DFT results

crystal, symmetry, functional, ΔHf [eV/atom], experiment
HgRa₂Sn, Amm2, DFT (r2SCAN), -0.57, -
BaCu₃S₃, Pm3̄n, DFT (r2SCAN), -0.91, -
BiSb₃Te₆, R3m, r2SCAN+rVV10, -0.17, -
BaO₃Sn, P6₃/mmc, hybrid DFT (HSE06), -2.18, -
La₃NaO₄, Pm3̄m, DFT (r2SCAN), -2.91, -
I₃Li₆NbTe₄, R3, DFT (r2SCAN), -1.03, -
ZnBe3Se4, Pmm2, hybrid DFT (HSE06), -0.90, -
1T-Se₂Ti, -, r2SCAN+D4, -1.31, -
GeS2, C2/c, optB86b-vdW, -0.33, "GeS2 (P21/c): formation enthalpy = -125 kJ/mol (at 298 K, by fluorine bomb calorimetry)"
Cl₁₂MoZr₆, R3̄, DFT (r2SCAN), -1.71, -
CuAu2TaTe4, P-42m, r2SCAN+rVV10, -0.23, -
AsHgK₂SbSr, Pmc2₁, DFT (r2SCAN), -0.74, -
Cs₃F₁₆O₂P₃, P1̄, r2SCAN+rVV10, -2.85, -
Nb₂PdTe₆, C2/m, r2SCAN+rVV10, -0.47, -
NiAs-type BiPt, P6₃/mmc, r2SCAN+rVV10, -0.27, -
Au₂Bi₂CaCu₄MgPd₂, Cm, DFT (r2SCAN), -0.26, -
GaSiTm, P6̄m2, DFT (r2SCAN), -0.64, -
As₂CaGa₂Si₂, P3̄m1, r2SCAN+rVV10, -0.54, -
AgN₄NaTa₂, P3̄m1, hybrid DFT (HSE06), -0.74, -
stannite-type Cu₂GeSe₄Zn, -, hybrid DFT (HSE06), -0.49, -
Al₅As₈Tl₃, P4̄, r2SCAN+rVV10, -0.33, -
CNRe₃, P6₃mc, DFT (r2SCAN), -0.02, -
F₄LuNa, P2₁/m, DFT (r2SCAN), -3.86, -
IrZn2, Cmmm, r2SCAN+rVV10, -0.22, -
Cl₂Hf₂N₃Ti₂, P3̄m1, DFT (LDA), -2.04, -
CN₅Na₃, Cm, DFT (r2SCAN), -0.30, -
Ta2Ge, Pnma, DFT (r2SCAN), -0.38, -
BrF₅MoTl₃, Cm, r2SCAN+U, -2.08, -
AgAsInP₃Si₂, P1, DFT (r2SCAN), -0.20, -
Ag₂HgO₂, C2/m, r2SCAN+rVV10, -0.20, -
BaMgO₆Te₂, Cmcm, DFT (r2SCAN), -2.00, -
Cs₂GeSn, I4̄c2, DFT (r2SCAN), -0.35, -